Calculated properties

When TaPtS₄ (C2/m) (in the unit cell of TaPtSe₄) is calculated with PBE+D3(BJ), the mean distance to the nearest neighbour is 2.451 Å and the mean distance from the S site to its 3 nearest neighbours is 2.470 Å.
When ordered AlP₀.₂As₀.₈ (R3m) is calculated with PET-MAD-S 1.6 (machine-learned potential), the shear modulus (Hill average) is 41.08 GPa, the Young's modulus (Hill average) is 103.1 GPa, the elastic constant C11 is 132.6 GPa, the elastic constant C12 is 42.65 GPa, the elastic constant C13 is 34.17 GPa and the elastic constant C33 is 142.2 GPa.
We ran r²SCAN on Pd₅CuSn₆ (P3̄m1) and found that its density of states within about 0.4 eV of the Fermi level is 0.391 states/eV per atom.
When SnIn (C2/m) is calculated with revPBE (remark: without LO-TO splitting), the highest zone-center phonon frequency is 93 cm⁻¹.
When LuAP (R3c) ((0001)-plane biaxial strain: +1.6%, cell clamped out of plane) is calculated with HSE06@PBE, the theoretical band gap is 6.67 eV.
As measured, CrSi2 (P6422) has a shear modulus of 147 GPa, a Young's modulus of 347 GPa, a C11 of 372.2 GPa (single crystal), a C12 of 45.3 GPa (single crystal) and a C13 of 82.6 GPa (single crystal). We ran PW91 on CrSi2 (P6422) and found that its shear modulus (Hill average) is 148.8 GPa, its Young's modulus (Hill average) is 351.8 GPa, its elastic constant C11 is 380.9 GPa, its elastic constant C12 is 62.84 GPa and its elastic constant C13 is 96.48 GPa.
We ran GGA-PBE on SrAl₂ZrO₆ (R32) (remark: doubtful) and found that its hole mass (harmonic mean over directions) is 1.971 m_e.
We ran MACE-MPA-0+D3(BJ) (machine-learned potential) on WMoS4 (P-6m2) (+2.4% biaxial strain in the (0001) plane) and found that its volume is 18.5 Å³ per atom.
When WTiSSe₃ (P3m1) (-3% (0001) biaxial strain) is calculated with GGA-PBEsol, the density of states within about 0.2 eV of the Fermi level is 0.279 states/eV per atom.
When ordered Hf₀.₆Ti₀.₄N (R3̄m) (ε_[0001] = +2%, uniaxial) is calculated with GGA-PBEsol, the lattice constant a is 3.098 Å, the lattice constant c is 38.48 Å, the density is 10.92 g/cm³, the mean distance to the nearest neighbour is 2.187 Å, the shortest distance from N to its first shell of neighbours is 2.159 Å and the longest distance from N to its first shell of neighbours is 2.246 Å.
We ran PW91 on ordered Sn₀.₅Ge₀.₅ (Pmma) (at 6 GPa) (remark: doubtful) and found that its density of states within about 0.2 eV of the Fermi level is 0.063 states/eV per atom.
We ran PET-OMat-S (machine-learned potential) on SrZn₂As₂ (P4/nmm) and found that its volume is 21.9 Å³ per atom.